Simulation summary

| crystal | symmetry | case | experiment | method | remark | result |
|---|---|---|---|---|---|---|
| Ga₂In₂N₃As | Pmm2, No. 25 | +1.5% biaxial strain in the (100) plane | - | MACE-MPA-0 (machine-learned potential) | - | E_strained − E_unstrained 3.678 meV atom⁻¹; average in-plane stress (tensile positive) 2.394 GPa |
| HfNbSiGeO8 | I-4m2 | - | - | DFT-PBE | doubtful: it includes the strain energy of another functional's geometry | enthalpy of formation -2.51 eV atom⁻¹ |
| MnRb₂S₂ | Ibam, No. 72 | - | - | PBE0 | not the ground state | largest atomic spin magnetic moment 4.309 μB |
| ordered Ta₀.₅Nb₀.₅VO₅ | Pm, No. 6 | +0.5% biaxial strain in the (100) plane | - | WC | - | conduction-band effective mass 1.22 mₑ |
| Sc₂PBr | Ima2, No. 46 | on the lattice of In2PBr | - | DFT-PBEsol | - | avg. NN distance rNN 2.585 Å; average distance from the Sc site to the atoms in its nearest-neighbour shell 3.207 Å |
| antiperovskite AlMn₃N | - | - | - | DFT-PBE | - | V/N 10.7 A^3/atom |
| ordered AlSb₀.₂₅P₀.₇₅ | P-43m, No. 215 | +2% uniaxial strain along [001] | - | AM05 | - | lowest optical phonon frequency at Γ (imaginary shown as negative) 98.43 cm⁻¹ |
| Ga₃P₂As | P3m1, No. 156 | - | - | DFT-PBEsol | - | volumetric mass density 4.577 g/cm³; avg. NN distance rNN 2.368 Å; lattice parameter a 3.897 Å; c 9.546 Å; mean Ga-site bond distance (CN = 4) 2.387 Å |
| LuCuSn | P63mc | - | - | DFT-PBEsol | - | V/N 19.8 A^3/atom |
| wurtzite aluminum nitride | P6₃mc, No. 186 | - | band gap 6.28 eV (hexagonal, 0 K) | PBE0 | - | computed bandgap 6.14 eV |
| Al₃Ir | R-3m, No. 166 | - | - | LDA (VWN) | - | electronic DOS in a window of about ±0.2 eV centered on the Fermi energy 0.398 states/eV per atom; mean carrier speed at the Fermi energy 6.334 10⁵ m/s |
| Ba2PCl | R-3m | +0.8% uniaxial strain along [11-20] | unstrained Ba2PCl (R-3m): volume 35.15 Å³/atom (diffraction) | revPBE+D3(BJ) | - | V/N 35.0 A^3/atom |
| Al2O3 | R3m | +2.4% uniaxial strain along [0001], other dimensions held | unstrained Al2O3 (corundum, R-3c): highest zone-centre phonon 751 cm⁻¹ (ceramic, Raman backscattering) | rigid-ion Morse (force field) | without LO-TO splitting | highest phonon wavenumber at q = 0 (without LO–TO splitting) 868 cm⁻¹ |
| Au₅Pt₃ | P4mm, No. 99 | - | - | DFT-PBEsol | - | electronic DOS in a window of about ±0.2 eV centered on the Fermi energy 0.657 states/eV per atom |
| AlGa₂Sb₂As | P3m1, No. 156 | - | - | DFT-PBE | - | compression modulus 50 GPa |
| ordered Cd₀.₅Hg₀.₅Te | P-4m2, No. 115 | -1% uniaxial strain along [100] | - | Stillinger-Weber (force field) | - | V/N 33.7 A^3/atom |